First-principles data

| Formula | Space group | System | Method | VRH shear modulus G [GPa] | VRH-averaged elastic modulus E [GPa] | Elastic tensor component C11 [GPa] | Elastic tensor component C12 [GPa] | Elastic tensor component C44 [GPa] | Energy relative to the face-centred cubic (fcc) structure [meV/atom] | observed |
|---|---|---|---|---|---|---|---|---|---|---|
| Al | Fm-3m | started as I4/mmm | PET-OMat-S (machine-learned potential) | 26.71 | 71.72 | 104.4 | 61.81 | 31.09 | 0.00 | shear modulus = 26.1 GPa, Young's modulus = 68.9 GPa (wire), C11 = 106.9 GPa (single crystal, 293 K, ultrasonic), C12 = 61.3 GPa (fcc), C44 = 28.5 GPa (fcc) |